DFT results

GW (G₀W₀@r2SCAN) run on SrSiB2O6 (P1) finished: calculated band gap = 8.75 eV
HSE run on CsVMoO6 (Imma) finished: calculated least direct gap = 3.00 eV
r²SCAN run on PdWO4 (C2/c) finished: volume = 13.4 Å³/atom
r²SCAN run on Li4CuCl5 (P3m1) finished: energy of formation = -1.75 eV/atom
r2SCAN+rVV10 run on TaNiGa (F-43m) finished: net moment = 0.00 μB/atom
r²SCAN run on CdRh2Se4 (Fd-3m) finished: volume = 21.9 Å³/atom
HSE run on KBeSb (P-6m2) finished: calculated band gap = 1.29 eV
HSE run on Ba10N5BrCl4 (R-3m) finished: calculated least direct gap = 1.90 eV
r²SCAN run on double perovskite Ba2DySbO6 (remark: 4f levels left out) finished: calculated band gap = 4.62 eV; vs expt.: band gap = 4.52 eV (UV-Vis reflectance)
GGA-PBE run on Zr2SiOS2 (P4/nmm) finished: energy of formation = -1.85 eV/atom
r²SCAN run on NaLi4Ba (P63mc) finished: density = 1.66 g/cm³, energy above competing phases = 23 meV/atom, cohesive energy = 1.56 eV/atom, states at Fermi level = 0.62 per eV per atom
r²SCAN run on Sc5NiTl2Sn (Cmcm) finished: density = 6.85 g/cm³, energy above competing phases = 11 meV/atom, cohesive energy = 4.08 eV/atom, states at Fermi level = 0.64 per eV per atom
GGA-PBE run on Ta2WB2 (P4/mbm) finished: net moment = 0.00 μB/atom
r²SCAN run on CeCo5P3 (Cmcm) finished: net moment = 0.09 μB/atom
r2SCAN+rVV10 run on KRe3O2N4 (Cm) finished: shear modulus = 54 GPa, Young's modulus = 139 GPa
r²SCAN run on TbPd3PtCd3 (R-3m) (remark: 4f moments left out) finished: net moment = 0.00 μB/atom